MgCd₂P₂ (P3̄m1, no. 164), under 6 GPa pressure; DFT (LDA); calculated bandgap energy: 0.22 eV
SrHF (F4̄3m, no. 216), -1.5% (001) biaxial strain; LAK; energy difference ΔE with respect to the unstrained lattice: 3.059 meV per atom; mean in-plane stress σ_∥ (positive = tensile): -1.751 GPa
BiTe (P3̄m1, no. 164), -0.8% (0001) biaxial strain; GFN1-xTB (tight binding); energy difference ΔE with respect to the unstrained lattice: 0.610 meV per atom; mean in-plane stress σ_∥ (positive = tensile): -0.411 GPa
A-type La₂O₃, -0.8% (0001) biaxial strain; DFT-HSE06; calculated bandgap energy: 5.34 eV [experiment: unstrained La2O3 (P-3m1): band gap = 5.5 eV (optical edge)]
ordered Ba₀.₅Sr₀.₅TiO₃ (Pmm2, no. 25), +0.5% (100) biaxial strain; rigid-ion Morse (force field) (remark: doubtful); energy difference ΔE with respect to the unstrained lattice: 0.413 meV per atom; mean in-plane stress σ_∥ (positive = tensile): 1.089 GPa
Mn2SSe (P3m1), on the lattice of Zn2SSe; BLYP; total magnetic moment per atom: 2.47 Bohr magnetons per atom
Li₆Hf₂O₇ (C2/c, no. 15), +3% biaxial strain parallel to (001), zero out-of-plane strain; DFT-PBE; mean nearest-neighbour distance: 2.046 Å; shortest Li nearest-neighbour distance: 1.989 Å; longest Li–neighbour distance in the first coordination sphere: 2.360 Å
Ta₂O₅ (Pmmn, no. 59), ε = +1.5% along [001], all other strain components zero; DFT-PBEsol; calculated bandgap energy: 2.32 eV [experiment: unstrained Ta2O5 (orthorhombic): band gap = 4.1 eV]